First-principles data

formula  space group  case  functional  remark  result  measured
Gd2MoO2  No. 139  -  HSE06  -  net magnetic moment 3.61 μB/atom  -
LaSH  P-6m2  at 6 GPa  WC  -  calculated smallest direct gap 2.243 eV  -
CsCrSb2S7  No. 5  -  LDA+U  -  net magnetic moment 0.27 μB/atom  -
rutile vanadium dioxide  No. 136  +3% [110] uniaxial strain  PBEsol  -  volume 9.8 Å³/atom  unstrained VO2 (P42/mnm): volume = 9.77 Å³/atom (diffraction)
FeCo5  Cmmm  -  PBEsol  -  net magnetic moment 1.74 μB/atom  -
Pt3Cu2Al  No. 65  -  HSE06  -  calculated band gap 0.00 eV  -
SiHBr3  P63  -  r2SCAN+D3(BJ)  -  volume 29.7 Å³/atom  -
Mn4FeRu3Ni4Sn4  No. 215  -  r2SCAN  -  calculated band gap 0.00 eV  -
PdPbS  Pca21  on the lattice of PdSnS  PBEsol  -  bulk modulus 132 GPa  -
Rb6H4ClF  No. 12  -  evGW0@r2SCAN  -  calculated smallest direct gap 6.155 eV  -
CuInSn6  R-3  -3.6% uniaxial strain along [1-100]  r2SCAN  doubtful  lattice constant c 15.27 Å; density 7.047 g/cm³; mean distance to the nearest neighbour 2.707 Å; shortest distance from Cu to its first shell of neighbours 2.610 Å; longest distance from Cu to its first shell of neighbours 2.812 Å  -
ZrV2N  No. 129  -  PBEsol  -  lowest optical phonon at the zone centre (negative if imaginary) 98.72 cm⁻¹  -
ordered Ta0.5Nb0.5Co2  No. 164  ordered P-3m1 structure with 38% unlike-atom pairs  PBEsol  -  formation energy -0.23 eV/atom  -
C6H12N2S4  No. 2  at p = 1 GPa  LDA  doubtful  mean electron effective mass 0.55 m_e  -
ScIn2AlGaN5  No. 8  -  LDA  -  formation energy -0.95 eV/atom  -
CoNiAs  No. 129  -  MACE-MPA-0 (machine-learned potential)  without LO-TO splitting  highest zone-center phonon frequency 305 cm-1  -
SrLu2HfO6  No. 148  in the SrLa2HfO6 lattice  HSE06  -  calculated band gap 4.83 eV  -
KIrS2  No. 166  -  r2SCAN  -  bulk modulus 78 GPa  -
LiTiRhGe  No. 216  -  r2SCAN  -  lowest optical phonon at the zone centre (negative if imaginary) 194.8 cm⁻¹  -
Y2CoNi3Si4  No. 115  (100) plane strained biaxially by +1.5%, remaining dimensions unchanged  r2SCAN  -  calculated band gap 0.00 eV  -
IrMn  No. 123  -  PBEsol  -  lattice constant a 2.659 Å; lattice constant c 3.576 Å; density 16.23 g/cm³; mean distance to the nearest neighbour 2.594 Å  a = 2.726, c = 3.643 Å (diffraction)
Sr2YO3  No. 164  ordered P3m1 structure with 17% unlike-atom pairs  r2SCAN  -  volume 15.8 Å³/atom  -
MnFe5  No. 38  -  PBEsol  -  density of states within about 0.2 eV of the Fermi level 1.136 states/eV per atom; largest spin moment on one atom 0.436 μB  -
TaAg  Pm-3m  -  PET-OMat-S (machine-learned potential)  -  formation energy 0.61 eV/atom  -